| Crystal | Space group | System | Theory | Remark | Result | lab value |
|---|---|---|---|---|---|---|
| AgCl6Cs2Y | Fm-3m | - | r2SCAN+rVV10 | - | electron effective mass 1.14 m0 | - |
| AlMgRu16Zn2 | C2/m | nonmagnetic calculation | r²SCAN | - | mean atomic volume 14 Å³/atom | - |
| BiLa6O12Y | R-3 | - | HSE | - | theoretical direct band gap 4.40 eV | - |
| S3SnTa | P1 | - | r2SCAN+rVV10 | - | maximum magnetic moment on an individual atom 0.26 Bohr magnetons; saturation magnetisation μ_0M_s 0.00 T; modulus of the electron spin polarization P(EF) 0.00 %; magnetic energy difference ΔE = E_other − EFM (lowest-energy other order) -11 meV per magnetic atom | - |
| Be2O4Sn | R-3 | - | r²SCAN | - | mass per unit volume 4.57 g/cm^3; energy above the lowest-energy combination of other phases 158 meV atom⁻¹; cohesive energy Ec 5.52 eV per atom | - |
| FePtAl2 | P4/mmm | (111) surface, slab: large | r²SCAN | - | adsorption energy E_ads of C at the r2SCAN level 2.28 eV; adsorption energy E_ads of O at the r2SCAN level -1.51 eV; E_ads(C) − E_ads(O) (r2SCAN) 3.79 eV | - |
| Ba2C3Ge2 | C2/m | - | GGA-PBEsol | - | modulus of elasticity in shear 41 GPa; Young's modulus (Y) 101 GPa | - |
| PbLa2S4 | I-42d | (100) surface | r²SCAN | - | IP 5.0 eV | - |
| NiScSi2Ti (20-1) surface | C2/m | nonmagnetic calculation | r²SCAN | - | vacuum work function 3.4 eV | - |
| Lu3S6Y | Fdd2 | - | r²SCAN | - | mean atomic volume 24 Å³/atom | - |
| Ga3La3O12Y2 | Ia-3d | - | HSE | - | theoretical direct band gap 4.79 eV | - |
| Hf2MgN3 (130) surface | Immm | - | r²SCAN | - | vacuum work function 1.9 eV | - |
| Ba7Ca8Zn(O2)16 | P1 | - | PBE0 | - | magnetic moment 0.0 μB per atom | - |
| BiMn3 | Cmcm | - | r²SCAN | - | formation energy per atom 0.0 eV per atom | - |
| Nd4O7SeSi2Te2 (101) surface | I41/amd | - | r²SCAN | 4f levels left out | IP 5.5 eV | - |
| Ni2O15V8 | C2/c | - | r²SCAN | - | mean atomic volume 10 Å³/atom | - |
| O4ThTi | I41/a | - | DD-r2SCANH with spin-orbit coupling | - | difference between the lowest direct and fundamental band gaps (E_dir − Eg) in DD-r2SCANH 0.10 eV | - |
| CdPb3S4 | C2/m | - | r2SCAN+rVV10 | - | magnetic moment 0.0 μB per atom | - |
| AsGe2Tc3 | Pnma | - | r2SCAN+rVV10 | - | formation energy per atom -0.2 eV per atom | - |
| CaBe2P2 | P-3m1 | - | r2SCAN+rVV10 | - | formation energy per atom -0.9 eV per atom | - |
| H2LiO4V (100) surface | C2/c | - | r2SCAN+rVV10 | - | specific surface energy 0.4 J/m2 | - |
| Ge7HfSe7Y13 | C2 | - | HSE | - | mean atomic volume 24 Å³/atom | - |
| germanium dioxide | P2/m | - | r²SCAN | - | mean atomic volume 10 Å³/atom | GeO2 (P42/mnm): volume = 9.20 Å³/atom (diffraction) |
| magnesium hydroxyfluoride | R-3m | - | r2SCAN+rVV10 | - | magnetic moment 0.0 μB per atom | - |